Simulation summary

| crystal | space group | case | theory | result | experimental value |
|---|---|---|---|---|---|
| Co8 Ga4 Nb3 Ni1 | Pm-3m | - | PBE | maximum local spin moment 0.940 μB | - |
| Co1 F4 Li1 | P2₁/c | - | PBE+U | maximum local spin moment 3.240 μB | ordered moment 3.62 μB (for Co, at 2 K, by neutron diffraction, on a powder) |
| Au1 Fe1 O1 S1 | R3m | under biaxial strain of -1.2% in the (0001) plane | rev-vdW-DF2 | maximum local spin moment 1.669 μB; strain energy per atom 3.098 meV per atom; average in-plane normal stress (+ tensile, − compressive) -2.740 GPa | - |
| Hf1 O8 Ti2 V1 | Cmm2 | - | PBE | maximum local spin moment 0.814 μB | - |